monoclinic Fe2Mn2Sc4Si3Ge (Pm, monoclinic), 2 + 2 superlattice by hybrid DFT (HSE06) -> magnetic moment 1.1 Bohr magnetons per atom
TiMnCoGa (F-43m) by DFT-PBEsol -> magnetic moment 0.2 Bohr magnetons per atom
hexagonal GaMnZrC (P-6m2, hexagonal) by MS1 -> magnetic moment 0.4 Bohr magnetons per atom
tetragonal PrLaS2Cl2 (P4mm, tetragonal), 1 + 1 superlattice by DFT-PBEsol -> magnetic moment 0.3 Bohr magnetons per atom
Ru3Co2Cu (P3m1) by hybrid DFT (HSE06) -> magnetic moment 0.7 Bohr magnetons per atom
Fe2CuCo2NiCdGa (Pmm2), 1 + 1 superlattice by DFT-PBEsol -> magnetic moment 1.0 Bohr magnetons per atom
orthorhombic CuSrBaO3 (Pmmn, orthorhombic), 2 + 2 superlattice by DFT-PBEsol (remark: doubtful) -> magnetic moment 0.0 Bohr magnetons per atom
NbCo2Ga (Fm-3m) by MS1 -> magnetic moment 0.5 Bohr magnetons per atom [measured: saturation moment per atom = 0.4525 μB (5 K, SQUID magnetometry)]
cubic AlCoRuNb (F-43m, cubic) by DFT (LDA) -> magnetic moment 0.1 Bohr magnetons per atom
trigonal Fe3Cr3N2 (P321, trigonal), 1 + 1 superlattice by DFT-PBEsol -> magnetic moment 0.7 Bohr magnetons per atom
orthorhombic Gd2B3C2 (Cmmm, orthorhombic) by hybrid DFT (HSE06) -> magnetic moment 2.1 Bohr magnetons per atom
tetragonal Ni3PtFe2 (P4/mmm, tetragonal) by OFR2 -> magnetic moment 1.3 Bohr magnetons per atom
orthorhombic Ce3CaS4 (Cmmm, orthorhombic) by DFT-PBEsol -> magnetic moment 0.3 Bohr magnetons per atom
hexagonal CuCeSi (P63/mmc, hexagonal) by hybrid DFT (HSE06) -> magnetic moment 0.3 Bohr magnetons per atom [measured: saturation moment per atom = 0.4 μB (powder, 4.2 K, magnetization to 35 T extrapolated to zero field)]
orthorhombic Rh2MnY2 (Immm, orthorhombic) by MS2 -> magnetic moment 0.9 Bohr magnetons per atom
orthorhombic PtNi4Fe (Amm2, orthorhombic) by DFT-PBEsol -> magnetic moment 0.9 Bohr magnetons per atom
La2Ce2Au3Ga (Pmm2), 1 + 1 superlattice by DFT-PBEsol (remark: doubtful) -> magnetic moment 0.3 Bohr magnetons per atom
Mg4Co2Zn3Cd3 (R-3m), 1 + 1 superlattice by DFT (r2SCAN) -> magnetic moment 0.3 Bohr magnetons per atom
trigonal LuGdO3 (P3m1, trigonal), 1 + 1 superlattice by WC -> magnetic moment 1.4 Bohr magnetons per atom
triclinic W2MnMgO8 (P-1, triclinic), 2 + 2 superlattice by optB88-vdW (remark: not the ground state) -> magnetic moment 0.4 Bohr magnetons per atom
tetragonal MoSnO4 (I41md, tetragonal) by DFT-PBEsol -> magnetic moment 0.3 Bohr magnetons per atom
cubic AlCoRuTa (F-43m, cubic) by DFT (r2SCAN) -> magnetic moment 0.2 Bohr magnetons per atom
Fe4InGa (P-3m1), 2 + 2 superlattice by DFT (r2SCAN) -> magnetic moment 1.7 Bohr magnetons per atom
tetragonal Ni2PtFe (I-4m2, tetragonal) by DFT (r2SCAN) -> magnetic moment 1.2 Bohr magnetons per atom